Benchmark for BaTb2ZnO5 (Pnma)

Volume: calculated: DFT-r2SCAN 13.96 Å³/atom | lab: 14.15 Å³/atom (diffraction)